Calculated properties

Ag (space group Fm-3m), -0.75% biaxial strain in the (001) plane by PBEsol (remark: doubtful: the k-mesh, or the interpolation on it, may be too coarse) => atomic volume 16.6 Å³/atom; vs measured: unstrained Ag (Fm-3m): volume = 17.06 Å³/atom (diffraction)
BeZnS2 (space group P3m1) by LDA => atomic volume 16.2 Å³/atom